Computed values

[HSE06] Ca₄SiGe₃ in Cm: theoretical band gap = 0.00 eV
[HSE06] Au₄Ag₃CdIn intermetallic in P-1, P-1 order with 100% unlike pairs: theoretical band gap = 0.00 eV
[WC] Ga₂Al₂N₂PAs in Cm: theoretical band gap = 0.00 eV
[HSE06] lanthanum yttrium boride LaY₂B₆ in R-3m, +3% biaxial strain in the (0001) plane: theoretical band gap = 0.00 eV
[MS2] Zr₄MoCo intermetallic in I422: theoretical band gap = 0.00 eV
[M06-SX] HgGa₆Al intermetallic in P4/mmm, at 10 GPa: theoretical band gap = 0.00 eV
[WC] magnesium yttrium telluride Mg₃YTe₄ in Cmmm, +1% biaxial strain in the (001) plane: theoretical band gap = 0.00 eV
[r2SCAN] MnNaPO₅ in P-1, +1.5% shear strain between [001] and [010]: theoretical band gap = 1.17 eV
[EV93] lithium silver fluoride Li₂AgF₃ in P-3m1, at 3 GPa: theoretical band gap = 2.54 eV
[HSE06] Cs6RbKCu4P4 in Cm: theoretical band gap = 1.48 eV
[rVV10] manganese sulfide MnS₂ in R-3m: theoretical band gap = 0.00 eV; vs experiment: MnS2 (Pa-3): band gap = 2.0 eV (approximate value quoted from Zhou et al.)
[PBEsol+DMFT] manganese iridium rhodium sulfide Mn₃IrRhS₈ in Cm, at 4 GPa: theoretical band gap = 0.00 eV